PBEsol, for the best-conducting or the mean polarisation predicts that half-Heusler MgNiSb [F-43m] (wavelength: 555, thickness: 10) (remark: above a zero of ε1 at 1.64 eV that is too damped to count) has a ħω_p of the lowest plasmon (most conductive polarisation or polarisation average) of 15.17 eV.
As measured, Ho2AlSi2 (Immm) has a volume of 19.78 Å³/atom (diffraction). a learned potential, at 300 K with vibrations, on a structure that the potential relaxed and DFT didn't gives Ho2AlSi2 [P4/mbm] a volume at 300 K from a machine-learned potential including vibrational effects of 19.72 Å³ per atom.
As measured, GeSe (Pnma) has a refractive index of 4.25 (at 589 nm). r2SCAN, of the electrons alone, at long wavelengths predicts that alpha-GeSe [Pnma] has a birefringence magnitude of 0.189 and a n of 3.563.
r2SCAN predicts that Sn4SbAsTe4 [R-3m] has a ΔEf of -0.16 eV per atom.